{"formula": "ordered ScRhTe0.25S0.75", "sg": "P-43m, #215", "xc": "rev-vdW-DF2", "remark": "doubtful: it includes the strain energy of another functional's geometry", "energy of mixing ΔE_mix (reference states: ScRhTe and ScRhS, both in space group F-43m) [meV atom⁻¹]": 43.87}
{"formula": "ordered RhSn1.5Ge0.5", "sg": "Fmm2, #42", "case": "on the lattice of Rh2InSn3", "xc": "TPSS", "average DOS within approximately ±0.2 eV of the Fermi level [states/eV per atom]": 0.431}
{"formula": "ordered Mg0.25Zn0.75S0.5Se0.5", "sg": "P3m1, #156", "xc": "r2SCAN", "ρ_calc [g cm⁻³]": 4.185, "average distance from each atom to its closest neighbor [angstrom]": 2.389, "lattice constant a [angstrom]": 3.955, "c lattice constant [angstrom]": 12.96, "mean distance between the magnesium site and the 4 closest atoms [angstrom]": 2.466}
{"formula": "WV", "sg": "Fd-3m, #227", "xc": "r²SCAN+SOC", "V/N [Å³/atom]": 14.6}
{"formula": "Ti2CrMn2Fe", "sg": "C2/m, #12", "xc": "MACE-MPA-0 (machine-learned potential)", "remark": "without LO-TO splitting", "top zone-centre optical mode [1/cm]": 361}
{"formula": "ordered ZnSn0.75Ge0.25N2", "sg": "P1, #1", "case": "at 15 GPa", "xc": "PBEsol", "V/N [Å³/atom]": 11.8}
{"formula": "CsTiO6Br", "sg": "P312", "xc": "r²SCAN+D3(BJ)", "calculated direct gap Eg,dir [eV]": 1.693}
{"formula": "chalcopyrite CdSiAs2", "sg": "I-42d", "case": "+2% biaxial strain in the (100) plane", "xc": "PET-MAD-S 1.6 (machine-learned potential)", "elastic strain energy [meV atom⁻¹]": 5.261, "direction-averaged in-plane stress σip (positive for tension) [GPa]": 1.724}
{"formula": "germanium dioxide (GeO2)", "sg": "Pna21, #33", "case": "+0.5% uniaxial strain along [100]", "xc": "r2SCAN", "V/N [Å³/atom]": 15.5, "expt.": "unstrained GeO2 (P42/mnm): volume = 9.26 Å³/atom (diffraction)"}
{"formula": "ZnPbSn2P3Sb", "sg": "P1, #1", "case": "-1% biaxial strain in the (100) plane", "xc": "PBEsol", "softest optical mode frequency at q = 0 (negative if unstable) [1/cm]": 49.24}
{"formula": "ZnZr3N4", "sg": "I4/mmm", "case": "on the lattice of MgZr3N4", "xc": "r²SCAN+D3(BJ)+SOC", "average DOS within approximately ±0.2 eV of the Fermi level [states/eV per atom]": 0.229}
{"formula": "Mo3S5Te", "sg": "P3m1, #156", "xc": "rVV10", "formation enthalpy [eV atom⁻¹]": -0.59}
{"formula": "CaTiNi2", "sg": "P4/mmm, #123", "xc": "LDA", "formation enthalpy [eV atom⁻¹]": -0.27}
{"formula": "Ta5Nb", "sg": "P4/mmm", "xc": "HSE06", "formation enthalpy [eV atom⁻¹]": 0.00}
{"formula": "HfMoGe2", "sg": "R-3m, #166", "xc": "PET-MAD-S 1.6 (machine-learned potential)", "C44 [GPa]": 116.8, "isotropic Poisson ratio (VRH)": 0.352, "polycrystalline longitudinal elastic wave velocity vl [km/s]": 4.570, "S-wave velocity of the polycrystalline material [km/s]": 2.183, "θD^el [K]": 279.1}
{"formula": "Ga3NPSb", "sg": "P1, #1", "xc": "SG4", "average DOS within approximately ±0.4 eV of the Fermi level [states/eV per atom]": 0.143}
{"formula": "TiRhNiAl", "sg": "F-43m, #216", "xc": "PBEsol", "formation enthalpy [eV atom⁻¹]": -0.78}
{"formula": "Ba4BiAs3O10", "sg": "P1", "xc": "LDA", "calculated E_gap [eV]": 2.25}
{"formula": "CsLi2BiBr6", "sg": "R-3, #148", "xc": "PBEsol", "formation enthalpy [eV atom⁻¹]": -1.43}
{"formula": "ZnHg6Te7", "sg": "R3m", "xc": "HISS", "calculated direct gap Eg,dir [eV]": 0.444, "reciprocal of the direction-averaged inverse hole effective mass [m_0]": 0.085}
{"formula": "Al4PAs3", "sg": "P3m1", "xc": "BEEF-vdW", "V/N [Å³/atom]": 22.9}
{"formula": "YScAg4", "sg": "C2/m", "case": "+0.5% biaxial strain in the (010) plane", "xc": "r2SCAN", "calculated E_gap [eV]": 0.00}
{"formula": "Pd5SnSi", "sg": "P4/mmm, #123", "xc": "r²SCAN+SOC", "V/N [Å³/atom]": 15.6}
{"formula": "MgCu5", "sg": "P-62m, #189", "xc": "LDA", "formation enthalpy [eV atom⁻¹]": -0.03}
{"formula": "HfTi2SiC4", "sg": "P3m1, #156", "xc": "r²SCAN+D3(BJ)-ATM", "V/N [Å³/atom]": 12.9}
{"formula": "ordered Zr2.5Ti0.5Sn", "sg": "I4/mmm, #139", "xc": "PBEsol", "formation enthalpy [eV atom⁻¹]": -0.39}
{"formula": "In2Ga2NP2As", "sg": "Pmm2, #25", "xc": "HSE06", "V/N [Å³/atom]": 20.7}
{"formula": "ordered BeZn0.5Cd0.5S2", "sg": "Pm, #6", "xc": "r2SCAN", "εs": 8.5}
{"formula": "ordered Pd2In0.5Ga0.5Al2", "sg": "C2/m, #12", "case": "-3% uniaxial strain along [001]", "xc": "PBEsol", "softest optical mode frequency at q = 0 (negative if unstable) [1/cm]": 58.19}
{"formula": "kesterite CZTSe", "case": "+2% biaxial strain in the (001) plane", "xc": "B3PW91", "calculated direct gap Eg,dir [eV]": 0.920, "expt.": "unstrained Cu2ZnSnSe4 (I-4): band gap = 1.0 eV"}
{"formula": "silver(II) fluoride (AgF2)", "sg": "P21/c, #14", "xc": "r2SCAN", "softest optical mode frequency at q = 0 (negative if unstable) [1/cm]": 46.26}
{"formula": "Al5C3N", "sg": "P63mc, #186", "case": "-0.5% uniaxial strain along [11-20]", "xc": "vdW-DF3-opt2", "elastic strain energy [meV atom⁻¹]": 0.271, "uniaxial stress (+ tensile, − compressive) [GPa]": -1.432}